Within DFT-PBE, TbS [Fm-3m] is found to have a mean atomic volume of 21.4 Å³ per atom. When it is measured, the volume is 20.98 Å³/atom (diffraction).
As3 Ga1 Li4 Mn1 [Pmmn] was studied in r2SCAN+rVV10, where its mean atomic volume equals 17.7 Å³ per atom.